DFT results

Cs4PF [Pmn21], (100) surface, 11.4 Å film; DFT (PBEsol); average distance from each atom to its closest neighbor: 2.933 Å; film thickness (nucleus to nucleus): 9.099 Å; shortest interatomic contact: 2.695 Å
Li6VBr4Cl4 [I4/mmm]; DFT (r2SCAN); magnetization M: 0.2 Bohr magnetons per atom
Janus SnSSe [P3m1]; PET-MAD-S 1.6 (machine-learned potential) (remark: doubtful: it includes the strain energy of another functional's geometry); formation enthalpy: -0.4 eV atom⁻¹
CuBiSCl2 [Cmcm]; rev-vdW-DF2; computed largest spacing between adjacent energy levels near the Fermi level: 0.655 eV; computed E_gap (HOMO-LUMO): 0.655 eV [expt.: band gap 1.44 eV (polycrystal, optical transmission)]